r2SCAN predicts that RuMoVTa (space group #99) (remark: without LO-TO splitting) has a highest optical phonon frequency at Γ of 314 1/cm. PET-OMat-S (machine-learned potential) gives AgInSe2 (space group #10) a G_VRH of 11.01 GPa, a Hill-averaged Young's modulus of 30.27 GPa, a VRH Poisson's ratio of 0.375, a polycrystalline P-wave velocity of 3.007 km s⁻¹, a transverse sound velocity v_t of the polycrystalline aggregate of 1.343 km s⁻¹ and a θ_D from the mean sound velocity of 152.5 K. When AgInSe2 (I-42d) is measured, the transverse speed of sound is 1.51 km/s (by ultrasonic resonance interference, on a polycrystal). When AgInSe2 (chalcopyrite, I-42d) is measured, the Debye temperature is 138 K (single crystal). When AgInSe2 (tetragonal chalcopyrite, I-42d) is measured, the longitudinal speed of sound is 3.296 km/s (ceramic, ultrasonic resonance interference). GW (G0W0 from HSE06) gives CuGeF6 (space group #2) (under biaxial strain of -1% in the (001) plane) a calculated bandgap energy of 8.58 eV. r2SCAN gives tetragonal cesium superoxide (space group #139) a near-Fermi-level density of states (DOS, window half-width ≈ 0.2 eV) of 2.295 states/eV per atom, a mean Fermi speed of 0.940 10⁵ m/s, a polarization-averaged intraband plasma energy of 1.769 eV, a Drude plasma frequency for light polarized in the basal plane of 1.352 eV, a c-axis Drude plasma frequency of 2.393 eV and a product of resistivity and electron mean free path, averaged over directions of 14.49 10⁻¹⁶ Ω m². PBEsol gives Al6Ni2FeMn3 (space group #65) an average distance between Ni and its 8 nearest neighbours of 2.467 Å. EV93 gives BeZn3S2Te2 (space group Amm2) a directionally averaged hole effective mass (harmonic mean) of 0.364 mₑ. SevenNet-l3i5 (machine-learned potential) gives Ga2Zn2Y (space group #139) (at 3 gigapascals) a lowest zone-center optical phonon frequency (negative if imaginary) of 51.26 1/cm. GW (G0W0 from r²SCAN) predicts that Mg3BeSe4 (space group #121) has a calculated direct gap E_g,dir of 4.418 eV. r2SCAN gives zinc sulfide (ZnS) (space group #87) a calculated bandgap energy of 2.68 eV. When ZnS (β (cubic)) is measured, the band gap is 3.6 eV (direct). PET-OMat-S (machine-learned potential) gives Rb2WOCl5 (space group I4mm) (+0.75% uniaxial strain along [001]) (remark: without LO-TO splitting) a highest optical phonon frequency at Γ of 875 1/cm. PBEsol gives SiGe3O8 (space group #81) (under biaxial strain of -2.4% in the (001) plane) a lowest zone-center optical phonon frequency (negative if imaginary) of 46.82 1/cm. PBEsol predicts that InMg2N (space group #194) has an intrinsic resistivity at 300 K of 37.5 uOhm cm. HSE06 predicts that In2Ga3As5 (space group Imm2) has a calculated bandgap energy of 0.75 eV. Experimentally, Ga0.6In0.4As (alloy, F-43m) has a band gap of 0.9 eV (polycrystal, direct, n-type, extrapolated to 0 K, optical absorption). PBEsol gives AuLaSb (space group #186) a ΔE_f of -0.92 eV per atom. r2SCAN predicts that D022 vanadium trialuminide (space group #139) (under uniaxial strain of +1.6% in the [100] direction) has a unit-cell edge length c of 8.228 Å, a theoretical density of 3.760 g/cm³, a mean distance to the closest neighbouring atom of 2.661 Å, a minimum distance from Al to its nearest neighbors of 2.661 Å, a longest center-to-vertex distance in the Al coordination polyhedron of 2.808 Å and a strain averaged over the two transverse directions of -0.377 %. Experiment gives unstrained VAl3 (D022, I4/mmm) a = 3.78, c = 8.321 Å. LDA predicts that ZnMgLi2Sb2 (space group #115) has a lowest zone-center optical phonon frequency (negative if imaginary) of 63.81 1/cm. r2SCAN gives BeMgGe2P4 (space group #82) (remark: without LO-TO splitting) a highest optical phonon frequency at Γ of 521 1/cm. r2SCAN gives ditungsten boride (W2B) (space group #140) (under biaxial strain of -0.75% in the (110) plane) an a of 5.557 Å, a unit-cell edge length c of 4.721 Å, a theoretical density of 17.24 g/cm³, a mean distance to the closest neighbouring atom of 2.372 Å, a minimum distance from B to its nearest neighbors of 2.361 Å and a longest center-to-vertex distance in the B coordination polyhedron of 2.386 Å. As measured, unstrained W2B (CuAl2 type, I4/mcm) has a = 5.567, c = 4.744 Å (X-ray powder diffraction). As measured, unstrained W2B (tetragonal, I4/mcm) has a density of 17.09 g/cm³ (theoretical (X-ray) density). PBEsol predicts that Mn3CrHf2 (space group #166) has a near-Fermi-level density of states (DOS, window half-width ≈ 0.2 eV) of 0.971 states/eV per atom, a spin polarization near the Fermi level of 34.53 %, a G_VRH of 67.41 GPa, a Hill-averaged Young's modulus of 181.7 GPa, a C11 of 283.8 GPa and a C12 of 139.6 GPa. PBEsol gives AlIn3P4 (space group #121) a lowest zone-center optical phonon frequency (negative if imaginary) of 71.98 1/cm. LDA gives Co4AgRuAl4 (space group P2/m) a near-Fermi-level density of states (DOS, window half-width ≈ 0.4 eV) of 0.951 states/eV per atom, a spin polarization near the Fermi level of -37.05 % and a maximum spin magnetic moment on a single atom of 1.176 Bohr magnetons. GLLB-SC predicts that Bi2Sr2Ba (space group #164) has an electron effective mass m* of 0.14 mₑ. LAK gives Mg6AlSn (space group P4/mmm) a near-Fermi-level density of states (DOS, window half-width ≈ 0.2 eV) of 0.398 states/eV per atom. PBEsol predicts that Ti3HfC4 (space group #65) (remark: without LO-TO splitting) has a highest optical phonon frequency at Γ of 752 1/cm. r²SCAN+SOC gives CuGeP2 (space group #122) a volume per atom of 18.6 Å³ per atom. PBEsol gives Na2AgCl3 (space group Immm) (remark: without LO-TO splitting) a highest optical phonon frequency at Γ of 196 1/cm. r2SCAN predicts that Ag2AcBS4 (space group #23) (under uniaxial strain of -2.4% in the [100] direction) (remark: without LO-TO splitting) has a highest optical phonon frequency at Γ of 624 1/cm. PBEsol gives B4P2AsSb (space group P3m1) a K_0 of 140 GPa. MS-PBEl gives Heusler FeCo2Ge (space group Fm-3m) a volume per atom of 11.6 Å³ per atom. PBEsol gives Hg6CdTe7 (space group #160) a volume per atom of 34.4 Å³ per atom. LDA gives Sr3MgO (space group Pm-3m) a calculated bandgap energy of 0.00 eV. r2SCAN gives GaN (space group P42/mnm) an a of 5.477 Å, a unit-cell edge length c of 3.189 Å, a theoretical density of 5.813 g/cm³ and a mean distance to the closest neighbouring atom of 1.920 Å. Measurements on GaN (hexagonal, P63mc) find a density of 6.07 g/cm³.